[DFT (LDA)] hexagonal BP (P-6m2, no. 187): volume = 15.5 Å³ per atom; vs lab value: BP (F-43m): volume 11.77 Å³/atom (diffraction)
[RPBE] ScGaN2 (P3m1), +1.5% biaxial strain in the (0001) plane: volume = 13.8 Å³ per atom
[MACE-MPA-0 (machine-learned potential)] Be (P63/mmc), +1.5% biaxial strain in the (10-10) plane: volume = 7.9 Å³ per atom; vs lab value: unstrained Be (P63/mmc): volume 8.11 Å³/atom (diffraction)
[MEAM (force field)] wurtzite AlN, -0.5% biaxial strain parallel to (0001): volume = 10.4 Å³ per atom; vs lab value: unstrained AlN (P63mc): volume 10.43 Å³/atom (diffraction)
[DFT-PBEsol] beta-cristobalite SiO2 (I-42d, no. 122), -3% biaxial strain parallel to (001): volume = 14.4 Å³ per atom; vs lab value: unstrained SiO2 (P3121): volume 12.58 Å³/atom (diffraction)
[DFT-PBEsol] rhombohedral Sr2NH (R-3m, no. 166): volume = 19.2 Å³ per atom
[DFT-PBEsol] rhombohedral CaCAs2 (R-3m, no. 166): volume = 29.4 Å³ per atom
[DFT-PBEsol] B2 ZnY (Pm-3m, no. 221): volume = 21.8 Å³ per atom; vs lab value: volume 22.56 Å³/atom (diffraction)